Calculations on Cr2Ge4Mn2Ni in Cmce with DFT (PBE) yield a volume per atom of 14.3 A^3/atom. With DFT (PBE), we obtain for hawleyite (CdS) a volume per atom of 26.1 A^3/atom. Experimentally, it has a volume of 24.81 Å³/atom (diffraction). With MACE-MPA-0 (machine-learned potential), we obtain for CdGa4O8Zn in F-43m a volume per atom of 11.4 A^3/atom. Calculations on hcp Ru in P63/mmc (-3% biaxial strain in the (10-10) plane) with GFN1-xTB (tight binding) yield a volume per atom of 13.5 A^3/atom. As measured, unstrained Ru (P63/mmc) has a volume of 13.57 Å³/atom (diffraction). With r2SCAN meta-GGA, we obtain for GeNi8Si7 in Pm ((100) plane strained biaxially by +1.5%) a volume per atom of 12.2 A^3/atom. With DFT (PBE), we obtain for Mn6Sn6Y in P6/mmm a volume per atom of 17.8 A^3/atom. With DFT-LDA, we obtain for MoGeSi in Cm a volume per atom of 13.9 A^3/atom. Calculations on AlAs2Ga in P3m1 with PBEsol+D3(BJ) yield a volume per atom of 22.4 A^3/atom.